1. TiCrRu5Ir in Amm2, orthorhombic: AM05 calculated band gap 0.00 eV
2. Ag2Tl in Cm, monoclinic, on the lattice of Ag2Al: WC calculated band gap 0.00 eV
3. LaRh2Pd4 in I4/mmm: hybrid DFT (HSE06) calculated band gap 0.00 eV
4. W2Mo4RuAg in Pmmm, orthorhombic: DFT-PBEsol calculated band gap 0.00 eV
5. ZnIn2SiN4 in I-42m, tetragonal, on the lattice of ZnIn2GeN4: DFT-PBEsol calculated band gap 0.72 eV
6. ZnHfN2 in R-3m, rhombohedral: DFT (r2SCAN) calculated band gap 1.98 eV
7. Mn5Fe in P-62m, hexagonal, +2.25% shear strain between [11-20] and [1-100]: HISS calculated band gap 0.00 eV
8. ordered Mo0.5W1.5N in Pmm2, orthorhombic: hybrid DFT (HSE06) calculated band gap 0.00 eV
9. CdPb5S2Se4 in P1, triclinic: HISS+SOC calculated band gap 0.81 eV
10. Bi2Te3 in R-3c: DFT (r2SCAN) calculated band gap 0.60 eV; vs measured: Bi2Te3 (rhombohedral tetradymite, R-3m): band gap 0.13 eV (earlier experiments)
11. Zr2GaSb3 in P-4m2, tetragonal, +2.4% shear strain between [100] and [001]: DFT (r2SCAN) calculated band gap 0.00 eV
12. Ga2AlP2As in P3m1, trigonal, +3.6% biaxial strain in the (0001) plane: PBEsol+D3(BJ) calculated band gap 0.75 eV
13. Cs3LaY2S6 in Cm, monoclinic: DD-r2SCANH calculated band gap 4.14 eV
14. hexagonal Gd2O2S: hybrid DFT (HSE06) calculated band gap 3.84 eV; vs measured: optical gap 4.6 eV (roughly, at an unstated temperature)
15. Mg2CdZnSe4 in Amm2, orthorhombic: RS-DDH calculated band gap 2.86 eV
16. PMCA Cu2ZnSnS4, -2.4% biaxial strain in the (001) plane: HSEsol calculated band gap 1.16 eV
17. Y3O4I in P4/mmm, tetragonal: DFT (r2SCAN) calculated band gap 2.23 eV
18. Cs2BaMnBr6 in P-3m1, trigonal: r2SCANh calculated band gap 4.27 eV
19. ferroelectric orthorhombic HfO2, -2% uniaxial strain along [010]: DD-RSH-CAM calculated band gap 7.08 eV; vs measured: unstrained HfO2 (amorphous): band gap 5.7 eV (electron energy loss spectroscopy)
20. Sc3InY2N6 in Pmmm: DSH calculated band gap 1.62 eV
21. BaAgO2 in Cmcm, orthorhombic: hybrid DFT (HSE06) (remark: doubtful: the run may have ended in a false, metastable or unconverged electronic or spin state) calculated band gap 0.00 eV
22. TiSnTaSe6 in P3m1, +2% biaxial strain in the (10-10) plane: HSE06+D3(BJ) calculated band gap 0.00 eV
23. Ba3Ti2O7 in Fmm2, orthorhombic, -2.25% uniaxial strain along [010]: RS-DDH+SOC calculated band gap 4.41 eV
24. hexagonal MoP, +1.5% biaxial strain in the (0001) plane: DFT (r2SCAN) calculated band gap 0.00 eV; vs measured: unstrained MoP (P-6m2): band gap 0 eV (a metal, no gap)
25. normal spinel Mg2SnO4: PBEsol+D3(BJ) calculated band gap 2.13 eV
26. Cr5Pt in Cmmm, orthorhombic: AM05 (remark: doubtful) calculated band gap 0.00 eV
27. V2Co3Ni in Cmmm, orthorhombic, at 2.5 GPa: DFT (r2SCAN) calculated band gap 0.00 eV
28. Re3S3SeTe2 in Cm, monoclinic: HSE06+D3(BJ) calculated band gap 0.45 eV
29. Pd3RuSi8 in Pm-3m: MS-B86bl calculated band gap 0.00 eV
30. Si5C3Ge2 in I-4m2: hybrid DFT (HSE06) calculated band gap 0.00 eV
31. Ga3AlP2Sb2 in P3m1, trigonal, +2% uniaxial strain along [11-20], other dimensions held: DFT (r2SCAN) calculated band gap 0.00 eV
32. SrO2 in Immm, orthorhombic: hybrid DFT (HSE06) calculated band gap 4.24 eV